With PBEsol, we obtain for Sb-site Sn (next to 3 Ge and 1 Hg) in HgGeSb2 (space group R3m, no. 160) (1 in 14) a cell length a of 4.471 angstrom, a unit-cell parameter c of 21.81 angstrom, a doped-site bond distance d_avg, averaged over the 4 nearest neighbours of 2.759 angstrom and a change in average atomic volume of -0.419 %.
Calculations on Ga2InAs3(100) surface (space group Imm2, no. 44) (4.1 Å film) with PBEsol yield an electron affinity (EA) of 3.7 eV.
Calculations on Co2MoTa(110) surface (space group Pmmm, no. 47) (4.3 Å film) with r2SCAN yield a WF of 4.8 eV.
Calculations on B2 RuAl (space group Pm-3m) with PBE yield an electronic density of states near the Fermi level (within about 0.4 eV) of 0.754 states/eV per atom.
Calculations on Si4N4SO (space group Cm) with HSE06@PBE yield a calculated width of the largest electronic gap close to E_F of 6.013 eV and a calculated energy separation between the highest filled and lowest empty states of 6.013 eV.
With PBE, we obtain for neutral antisite In on the Ga sublattice in GaInN2 (space group P-4m2, no. 115) (32-atom cell) an average nearest-neighbor outward relaxation at the defect site of 0.161 angstrom and a maximum host-atom displacement of 0.161 angstrom.
Calculations on a neutral vacant Ba site in BaS2 (space group C2/c, no. 15) (24-atom cell) with PBE+D4 yield a calculated width of the largest electronic gap close to E_F of 1.418 eV and a calculated energy separation between the highest filled and lowest empty states of 0.000 eV. When BaS2 (C2/c) is measured, the band gap is 2.72 eV (nanostructure, diffuse reflectance).
Calculations on a neutral Se interstitial in Sn3SSeTe (space group P3m1) (24-atom cell, from the pure elements) with MS2 (remark: doubtful: it includes the strain energy of another functional's geometry) yield a defect formation energy of 1.5 eV.
Calculations on a neutral native Pt interstitial in Pt5S2Se8 (space group P-3m1, no. 164) (45-atom cell, from the pure elements) with LDA (remark: doubtful: it includes the strain energy of another functional's geometry) yield a defect formation energy of 1.5 eV.
With WC, we obtain for Ga2PtPd5 (space group I4/mmm, no. 139) (remark: doubtful) an electronic density of states near the Fermi level (within about 0.4 eV) of 0.750 states/eV per atom.
Calculations on the (100) surface of Al3P2As (space group Imm2) (3.9 Å film) with LDA yield an electron affinity (EA) of 4.0 eV.
With PBE, we obtain for Al2S3 (space group Cc) a cell length a of 11.43 angstrom, a lattice parameter b of 6.540 angstrom and a unit-cell parameter c of 7.067 angstrom.
With LDA, we obtain for VTi2CN2(10-10) surface (space group P-3m1, no. 164) (10.4 Å film) (remark: doubtful: it includes the strain energy of another functional's geometry) a surface energy γ of 3.1 J/m2.
Calculations on an isolated sheet of MoTe2 with PBEsol yield an electron affinity (EA) of 3.7 eV.
Calculations on an isolated sheet of NbTaS2Se2 (space group C2/m, no. 12) (2 layers) with PBE+D3(BJ) yield an electronic density of states near the Fermi level (within about 0.2 eV) of 0.512 states/eV per atom.
Calculations on Zn-site Cu in a sheet of Zn2MnMgCl8 (1 in 6) with PBEsol (remark: doubtful: the moment doesn't fit the electron count, so bands are partly filled on this k-mesh) yield a net magnetic moment of the simulation cell (spin only) of 15.31 Bohr magnetons and a maximum atom-resolved spin moment of 4.318 Bohr magnetons.